| formula | symmetry | method | result | lab value |
|---|---|---|---|---|
| MgNb2S4 | Pnnm | DFT (r2SCAN) | splitting of the top two valence bands 0.73 eV | - |
| Ga6AgY | P4/mmm | DFT (r2SCAN) | ΔE_f -0.25 eV/atom | - |
| Mg2SiS4 | I-42m | DFT (r2SCAN) | K_0 39 GPa | - |
| palladium(II) selenide (PdSe) | P42/mmc | DFT (r2SCAN) | σ_abs/V for a small spherical nanoparticle in water at λ = 400–700 nm 15 μm²/μm³; σ_abs/V for a small spherical nanoparticle in water at λ = 700–1350 nm 2.0 μm²/μm³ | - |
| AlPd3Sc2 | P-3m1 | DFT (r2SCAN) | principal component of the electric field gradient at the aluminum site -0.29 ×10²¹ V/m²; Al-site field-gradient asymmetry parameter 0.00; Al NQCC (absolute value) 1.04 MHz; highest ν_NQR(Al) 0.313 MHz | - |
| ScSeO3Br | Pnma | DFT (r2SCAN) | ⟨q_Bader⟩(Sc) 2.13 e; ⟨q_Bader⟩(Se) 2.13 e; ⟨q_Bader⟩(Br) -0.69 e; ⟨q_Bader⟩(O) -1.19 e | - |
| aluminum selenide (Al2Se3) | Cc | DFT (r2SCAN) | atomic volume 25.4 A^3/atom | volume 24.63 Å³/atom (diffraction) |
| IrGaBa2O6 | Fm-3m | DFT (r2SCAN) | atomic volume 12.8 A^3/atom | - |
| Pt9LaSr2 | R-3m | DFT (r2SCAN) | K_0 158 GPa | - |
| half-Heusler BiPdGd | - | r²SCAN+rVV10 | K_0 88 GPa | - |
| Hf2ZrCoCu2Al3 | Amm2 | DFT (r2SCAN) | optical reflectivity R at 450 nm 50 %; optical reflectivity R at 550 nm 50 %; optical reflectivity R at 633 nm 54 %; optical reflectivity R at 650 nm 55 % | - |
| γ-Mo4YbK5O16 | - | DFT (r2SCAN) | average Bader volume of K 19.5 Å3; average Bader volume of Yb 12.6 Å3; average Bader volume of Mo 10.8 Å3; average Bader volume of O 17.3 Å3 | - |